At the sX-LDA level, tetragonal cadmium tin selenide CdSn4Se5 (space group I4/m) (remark: doubtful: the cell's symmetry or starting geometry may have kept it from a lower structure) shows a calculated minimum vertical band gap of 0.402 eV. At the HSE06 level, the (010) surface of monoclinic Cd2SeTe (space group Cm) (8.9 Å film) shows a calculated minimum vertical band gap of 2.246 eV. At the OFR2 level, the (100) surface of monoclinic cesium thallium chloride Cs2Tl3Cl5 (space group C2/m) (20.0 Å film) shows a calculated minimum vertical band gap of 3.043 eV. At the HSE12s+SOC level, GaAlSSe2 (space group Cc) shows a calculated minimum vertical band gap of 3.267 eV. According to HSE12s, the (11-20) surface of rhombohedral Hg4CdSe2Te3 (space group R3m) (6.8 Å film) has a calculated minimum vertical band gap of 1.504 eV. According to PBEsol, the (11-20) surface of hexagonal lutetium oxyselenide (space group P63/mmc) (5.6 Å film) has a calculated minimum vertical band gap of 1.938 eV. According to HSE06, the (11-20) surface of trigonal strontium platinum tungsten oxide SrPtWO6 (space group P312) (7.9 Å film) (remark: doubtful: a missing or small moment may come from starting with too little spin, or none) has a calculated minimum vertical band gap of 1.614 eV. At the HISS+SOC level, monoclinic lithium barium niobium nitride Li3Ba2NbN4 (space group C2/c) shows a calculated minimum vertical band gap of 4.018 eV. At the HISS+SOC level, the (110) surface of cubic strontium lanthanum gold germanide SrLaAuGe (space group F-43m) (5.3 Å film) shows a calculated minimum vertical band gap of 0.982 eV. According to HSE06, hexagonal K-Sr-Bi compound KSrBi (space group P63/mmc) has a calculated minimum vertical band gap of 0.218 eV. At the TM level, the (010) surface of monoclinic tin bismuth selenide SnBiSe3 (space group P21/m) (8.1 Å film) shows a calculated minimum vertical band gap of 1.110 eV. According to HISS+SOC, the (010) surface of monoclinic Ga5PAs3Sb (space group Cm) (6.0 Å film) has a calculated minimum vertical band gap of 1.343 eV. According to HSE06, a (11-20) film of BaNiF6 (about 11 Å thick) has a calculated minimum vertical band gap of 3.691 eV. According to HSE06, the (100) surface of tetragonal magnesium silver aluminum sulfide Mg2AgAlS4 (space group I-42m) (11.3 Å film) has a calculated minimum vertical band gap of 2.658 eV. At the LDA level, the (010) surface of Pb4SnSe4Te (space group Cm) (8.7 Å film) shows a calculated minimum vertical band gap of 0.912 eV. As measured, bulk Pb4SnSe4Te (alloy, Fm-3m) has a band gap of 0.14 eV (300 K, handbook value). At the HSE06 level, orthorhombic lead titanium oxide PbTi2O5 (space group Pmmn) shows a calculated minimum vertical band gap of 4.233 eV. According to HSE06, the (100) surface of monoclinic AlGa4N3P2 (space group C2) (3.8 Å film) has a calculated minimum vertical band gap of 0.543 eV. According to r²SCAN, the (110) surface of Cs2SeCl6 (space group Fm-3m) (14.5 Å film) has a calculated minimum vertical band gap of 2.895 eV. At the mBEEF level, the (11-20) surface of CdZn2STe2 (space group P3m1) (4.2 Å film) shows a calculated minimum vertical band gap of 2.656 eV. According to HSE06, the (010) surface of orthorhombic potassium lithium indium arsenide K2LiInAs2 (space group Cmce) (7.8 Å film) has a calculated minimum vertical band gap of 1.009 eV. At the N12-SX level, the (001) surface of monoclinic ZrSi2O6 (space group C2/c) (10.2 Å film) shows a calculated minimum vertical band gap of 5.533 eV. At the HISS level, the (11-20) surface of hexagonal BiSF (space group P63mc) (4.0 Å film) shows a calculated minimum vertical band gap of 3.713 eV. According to r²SCAN, triclinic magnesium titanium trioxide (space group P-1) has a calculated minimum vertical band gap of 4.033 eV. Experiment gives MgTiO3 (geikielite, R-3) a band gap of 3.7 eV. According to r²SCAN, the (010) surface of monoclinic Al4GaPAs4 (space group Cm) (8.0 Å film) has a calculated minimum vertical band gap of 1.570 eV. According to r2SCAN+D3(BJ), the (110) surface of B2 caesium hydride (15.8 Å film) has a calculated minimum vertical band gap of 3.208 eV. As measured, CsH (Fm-3m) has a band gap of 4.4 eV (at zero pressure). According to LDA, the (110) surface of tetragonal calcium tin sulfide CaSn2S3 (space group I4/mmm) (11.4 Å film) has a calculated minimum vertical band gap of 1.462 eV. According to HSE12s, InP (space group P42/mnm) has a calculated minimum vertical band gap of 1.557 eV. Experimentally, InP (F-43m) has a band gap of 1.41 eV (direct). At the r²SCAN level, monoclinic calcium zirconium oxide Ca2Zr3O8 (space group C2/m) shows a calculated minimum vertical band gap of 4.444 eV. At the evGW0@r2SCAN level, rhombohedral Al2B4N5P (space group R3) shows a calculated minimum vertical band gap of 3.005 eV. At the HSE06 level, the (100) surface of Mg3S2Se (space group Immm) (9.3 Å film) shows a calculated minimum vertical band gap of 2.155 eV. According to HISS, tetragonal magnesium actinium oxide MgAc2O4 (space group I4/mmm) has a calculated minimum vertical band gap of 4.749 eV and a hole eff. mass (directional harmonic avg.) of 1.277 m₀. At the rev-vdW-DF2 level, an ultrathin sheet of triclinic CuC4NH3I (space group P-1) (1 layer) shows a calculated minimum vertical band gap of 0.642 eV. In experiments on bulk CuC4NH3I (P-1), the band gap is 2.28 eV (powder, diffuse reflectance).